How well do first-principles methods describe YbP (Fm-3m)?

Bulk modulus: calculated: PBE 66.5 GPa; vdW-DF-cx 71.8 GPa; vdW-DF3-opt2 70.8 GPa; PBEsol 73 GPa; rVV10 69.2 GPa; AM05 72.8 GPa; BEEF-vdW 61.4 GPa; revPBE+D3 73.1 GPa; LDA 78.5 GPa; r²SCAN+D4 78.1 GPa; PBE+D3 72.4 GPa; revPBE 62 GPa; RPBE 60.5 GPa; rev-vdW-DF2 70.2 GPa | measured: 104 GPa (295 K, synchrotron powder X-ray diffraction under pressure)
C12: calculated: optB88-vdW 17.5 GPa; vdW-DF3-opt2 14.5 GPa; rVV10 19.6 GPa; RPBE 17.5 GPa; BEEF-vdW 15.8 GPa; BLYP 20.7 GPa; PBEsol 14 GPa; LDA 13.2 GPa; PBE 17.1 GPa; optB86b-vdW 15.7 GPa; OFR2 23.3 GPa; rev-vdW-DF2 15 GPa; revPBE 17.3 GPa; vdW-DF2 21.2 GPa | measured: 150.4 GPa (NaCl structure, single crystal, Brillouin scattering)
Lattice constant a: calculated: PBE+D3 5.527 Å; SCAN 5.578 Å; r²SCAN+D4 5.588 Å; LAK 5.657 Å; vdW-DF3-opt2 5.567 Å; PBE0 5.628 Å; RPBE 5.686 Å; B3LYP 5.649 Å; HSE06+D3 5.475 Å; PBE 5.615 Å; PBEsol 5.516 Å; LDA 5.45 Å; HSE06 5.628 Å; r²SCAN 5.602 Å | measured: 5.554 Å (NaCl type); 5.542 Å (rock salt (NaCl type), single crystal, 300 K, X-ray diffraction); 5.551 Å (diffraction); 5.555 Å (NaCl type)